Calculated properties

## V2Cu3 (I4/mmm)
GGA-PBEsol results
density of states within about 0.2 eV of the Fermi level: 0.975 states/eV per atom
shear modulus (Hill average): 51.86 GPa
Young's modulus (Hill average): 142.1 GPa
elastic constant C11: 270.0 GPa
elastic constant C12: 91.92 GPa
elastic constant C13: 175.2 GPa

## Cs2MgH4 (cesium magnesium hydride) (I4/mmm, No. 139), under uniaxial strain of -0.8% in the [100] direction
HSE06 hybrid DFT results
volume: 19.7 Å³ per atom
expt.: unstrained Cs2MgH4 (Pnma): volume 23.59 Å³/atom (diffraction)

## SrAuGe (strontium gold germanide) (P-6m2, No. 187)
HSE06 hybrid DFT results
lowest optical phonon at the zone centre (negative if imaginary): 96.57 cm⁻¹

## MnPd intermetallic (Cmmm, No. 65)
HSE06 hybrid DFT results
remark: not the ground state; doubtful: it relaxed to a cell whose proportions differ from the given one's by over 8%
magnetic moment: 2.33 μB per atom